Computed values

We ran MACE-MPA-0 (machine-learned potential) on ScAlCO (space group P63mc, hexagonal) and found that its volume is 12 Å³ per atom. Experiment gives ScAlCO (R-3m) a volume of 11.55 Å³/atom (293 K, diffraction).
When ordered Hf0.5Ti0.5O2 (space group P63, hexagonal) is calculated with PET-OMat-S (machine-learned potential), the volume is 27 Å³ per atom.
We ran DFT-PBE on a sheet of MoW3S2Se6 (-1.5% biaxial strain in its plane) (remark: doubtful) and found that its electron affinity is 3.5 eV.
When GaN is calculated with PET-MAD-S 1.6 (machine-learned potential), the bulk modulus is 189 GPa. When it is measured, the bulk modulus is 202.4 GPa (experimental value quoted from Tsuchiya et al.).
We ran DFT-PBEsol on BaGa2As2 (space group P21/c) and found that its calculated smallest direct gap is 1.261 eV.
We ran DFT (LDA) on BiScO3 (space group P4mm, tetragonal) and found that its calculated band gap is 1.1 eV.
When GeSb2S4 (space group R3m) (+0.75% biaxial strain in the (0001) plane) is calculated with rev-vdW-DF2, the lattice constant a is 3.892 Å, the lattice constant c is 37.37 Å, the density is 4.516 g/cm³, the mean distance to the nearest neighbour is 2.668 Å, the shortest distance from Sb to its first shell of neighbours is 2.670 Å and the longest distance from Sb to its first shell of neighbours is 2.921 Å.
When Li2PbTiO4 (space group I-4m2) (at 2 GPa) is calculated with PET-OMat-S+D3(BJ) (machine-learned potential), the volume is 12 Å³ per atom.
When MgCdSe2 (space group P3m1) (+1.5% biaxial strain in the (11-20) plane) is calculated with DFT-PBE, the strain normal to the (11-20) plane is -1.453 %.
We ran DFT-PBE on B11 TiCu (+0.5% isotropic strain within the (100) plane) (remark: doubtful: it includes the strain energy of another functional's geometry) and found that its energy relative to the unstrained cell is -1.642 meV/atom.
We ran DFT-r2SCAN on HfV4C3 (space group P63/mmc, hexagonal) (at 2.5 GPa) and found that its volume is 11 Å³ per atom.
When CoFe (space group P21/m, monoclinic) is calculated with DFT-PBEsol (remark: doubtful), the mean Fermi velocity is 3.126 10⁵ m/s.
We ran DFT-PBEsol on FeCoF4 (space group Cmmm) (remark: doubtful: it includes the strain energy of another functional's geometry) and found that its energy of formation is -1.7 eV per atom.
We ran DFT-r2SCAN on WMo6C7 (space group P-6m2, hexagonal) ((11-20) plane strained biaxially by +1.6%, remaining dimensions unchanged) and found that its mean distance to the nearest neighbour is 2.217 Å, its shortest distance from C to its first shell of neighbours is 2.216 Å and its longest distance from C to its first shell of neighbours is 2.233 Å.
When Ta (space group Im-3m, cubic) is calculated with DFT-r2SCAN, the volume is 18 Å³ per atom. In the lab, it shows a volume of 18.01 Å³/atom (diffraction).
When an atomically thin sheet of Na2H6SnSe6 is calculated with PBE+D3(BJ), the hole mass (harmonic mean over directions) is 1.810 m_e.
We ran SevenNet-0 (machine-learned potential) on Li2NbOsO6 (space group R3, rhombohedral) and found that its energy of formation is -1.9 eV per atom.
We ran DFT-r2SCAN on MgAlPO5 (space group P21/c, monoclinic) and found that its volume is 12 Å³ per atom.
We ran DFT (LDA) on Au2SiP2 (space group Cmcm, orthorhombic) (at 4.5 GPa) and found that its calculated band gap is 0.0 eV.
When TmMnAl3 (space group Pnma, orthorhombic) is calculated with DFT-PBE, the volume is 18 Å³ per atom.
When orthorhombic tridymite (SiO2) (space group C2221) is calculated with DFT-r2SCAN, the mean electron mass is 0.55 electron masses. In the lab, SiO2 (amorphous) shows an electron mass of 0.5 m_e (film, tunnelling effective mass, thermally grown thin oxide, Fowler-Nordheim tunnelling).
We ran PET-OMAD-S (machine-learned potential) on ordered In0.5Al0.5As0.5Sb0.5 (space group R3m, rhombohedral) and found that its lowest optical phonon at the zone centre (negative if imaginary) is 43.12 cm⁻¹.
When ZrO2 (space group P42/nmc, tetragonal) (+1.5% isotropic strain within the (001) plane) is calculated with GW (G₀W₀@PBEsol), the calculated band gap is 5.3 eV. In the lab, unstrained ZrO2 (tetragonal, P42/nmc) shows a band gap of 5.8 eV.
When Sr3CuFe2O6 (space group P4/mmm, tetragonal) (+1.5% [100] uniaxial strain) is calculated with DFT-PBE, the density of states within about 0.4 eV of the Fermi level is 0.382 states/eV per atom, the spin polarisation near the Fermi level is -60.04 %, the largest spin moment on one atom is 3.026 μB, the energy relative to the unstrained cell is 1.658 meV/atom and the uniaxial stress, positive in tension is 2.616 GPa.
When rock-salt YSe (at 2 GPa) is calculated with PW91, the volume is 23 Å³ per atom. In the lab, YSe (Fm-3m) at ambient pressure shows a volume of 23.19 Å³/atom (diffraction).
We ran DFT-PBEsol on MgZn2O3 (space group P63mc) and found that its energy of formation is -1.9 eV per atom.
When CuBiO2 (space group Immm, orthorhombic) is calculated with DFT-r2SCAN, the calculated band gap is 0.9 eV.
When In2Ga3N2As3 (space group Imm2) is calculated with PET-MAD-S 1.6 (machine-learned potential), the volume is 19 Å³ per atom.
We ran DFT-r2SCAN on ordered Ba0.5Sr0.5HfO3 (space group Pmm2, orthorhombic) (+1% isotropic strain within the (100) plane) (remark: doubtful) and found that its hole mass (harmonic mean over directions) is 1.321 m_e, its energy relative to the unstrained cell is 3.409 meV/atom and its mean in-plane stress, positive in tension is 3.742 GPa.
When Pb3HfTi2O9 (space group Cmmm, orthorhombic) is calculated with mBJ (remark: doubtful), the hole mass (harmonic mean over directions) is 0.597 m_e.
We ran PET-OMat-S (machine-learned potential) on FePtPdNi (space group Pmmm, orthorhombic) (at 8 GPa) and found that its volume is 13 Å³ per atom.
We ran rSCAN on a sheet of C (-1.5% biaxial strain in its plane) and found that its calculated band gap is 0.0 eV.